TASK predicts that In3Ga4AlP8 (Pm) has a median optical excitation energy of 5.433 eV.
AM05 gives Nb2TaMo6 (C2/m) (uniaxially strained by -1.5% along [100]) a calculated bandgap energy of 0.00 eV.
HSE06 predicts that brownmillerite-type Sr2In2O5 (biaxially strained by +0.8% in the (100) plane) has a calculated bandgap energy of 2.31 eV.
r2SCAN gives Pd6HfGe4 (P-6m2) (at the lattice parameters of Ni6HfGe4) an elastic stiffness constant C33 of 483.4 GPa, an elastic stiffness constant C44 of 127.8 GPa, a Voigt-Reuss-Hill Poisson ratio ν_VRH of 0.399, a longitudinal sound speed in the polycrystalline material of 6.426 km s⁻¹, an isotropic aggregate VS of 2.631 km s⁻¹ and a ΘD (elastic) of 377.5 K.
PBEsol gives NaInMoF6 (P312) a softest optical mode frequency at q = 0 (negative if unstable) of 48.57 cm^-1.
In the lab, unstrained Ta3N5 (Cmcm) shows a volume of 12.73 Å³/atom (diffraction). PBEsol gives anosovite-type tantalum(V) nitride (biaxially strained by -0.5% in the (100) plane) an atomic volume of 12.6 Å³/atom.
PBEsol gives Ni7Ga (I4/mmm) a ΔEf of -0.15 eV atom⁻¹.
Experimentally, Ca2SiO4 (P21/c) at ambient pressure has a bulk modulus of 103 GPa (powder). HSE06 predicts that Ca2SiO4 (dicalcium silicate) (I4/mmm) (at 16 GPa) has an incompressibility of 238 GPa.
TM predicts that Hg3MgS2Se2 (Cmm2) (remark: doubtful: it includes the strain energy of another functional's geometry) has a ΔEf of -0.42 eV atom⁻¹.
PBEsol gives Al3P2As (P3m1) (at 4 GPa) a softest optical mode frequency at q = 0 (negative if unstable) of 68.94 cm^-1, a ⟨ε∞⟩ of 8.609, a long-wavelength index of refraction (isotropic average) of 2.934 and a Δn (ne − no) of 0.000.
Measurements on BaTiO3 (P4mm) find an electron mass of 6.5 m_e. r2SCAN gives BaTiO3 (barium titanate) (P3m1) an average electron effective mass of 1.63 m₀.
SevenNet-l3i5 (machine-learned potential) predicts that NbCoSi (R-3m) (remark: without LO-TO splitting) has a highest-frequency Γ mode without LO–TO splitting of 352 cm^-1.